First-principles data

formula; symmetry; system; method; remark; result; lab value
TiMo3S8 (titanium molybdenum sulfide); P-6m2; W_Mo (site 1 of 2), site fraction 1/12; vdW-DF-cx; doubtful: it includes the strain energy of another functional's geometry; ΔE_sub 0.22 eV; -
As3Ga4N; P-43m; Ge_As, site fraction 1/12; PET-MAD-S 1.6 (machine-learned potential); -; ΔE_sub 1.17 eV; -
LiAuSn intermetallic; -; (10-10) slab, approximately 8 Å thick, with Zn on the outermost Sn sites; DFT (PBE); -; work function Φ 4.42 eV; -
Hf3ZrC4 (hafnium zirconium carbide); R-3m; neutral Vac_C (next to 3 Hf and 3 Zr), 32-atom supercell; DFT (PBE); -; electronic density of states near the Fermi level (within about 0.4 eV) 0.193 states/eV per atom; -
LaMnAs (lanthanum manganese arsenide); P4/nmm; (100) surface plane, 8.0 Å thin film; DFT (PBEsol); -; E_surf 1.03 J/m²; -
NbMo intermetallic; -; (010) slab, ~9 Å thick ({110} of the parent cubic lattice); DFT (PBE); -; electronic density of states near the Fermi level (within about 0.2 eV) 0.959 states/eV per atom; -
Na2Li2B2O5; P1; -; DFT (PBE); -; average volume per atom 10.5 Å3/atom; Na2Li2B2O5 (Cmcm): volume 10.07 Å³/atom (296 K, diffraction)
hafnium oxide (HfO2); Pbca; (001) surface plane, 15.1 Å thin film; MS2; -; E_vac − E_CBM 3.77 eV; HfO2 (phase not stated): electron affinity 2.5 eV
WVS4 (tungsten vanadium sulfide); P-6m2; Br_S (next to 3 V), 6.25% Br doping; DFT-LDA; -; "electronic density of states near the Fermi level (within about 0.4 eV) 0.318 states/eV per atom; net magnetic moment of the simulation cell (spin only) 0.001 μB; maximum spin magnetic moment on a single atom 0.000 μB"; -
MgCd2ZnTe4 (magnesium cadmium zinc telluride); Cm; (010) surface plane, 6.9 Å thin film; DFT (PBE); -; calculated bandgap 1.70 eV; -
InGaO3; R3m; -; DFT (PBE); -; "lattice parameter a 3.353 Å; c 18.45 Å; density 6.447 g/cm³; average nearest-neighbour interatomic distance 2.014 Å; average distance from Ga to its 5 nearest neighbors 1.961 Å"; -
RuNi intermetallic; -; (101) slab, ~8 Å thick ({111} of the parent cubic lattice); DFT (PBE); -; work function Φ 5.12 eV; -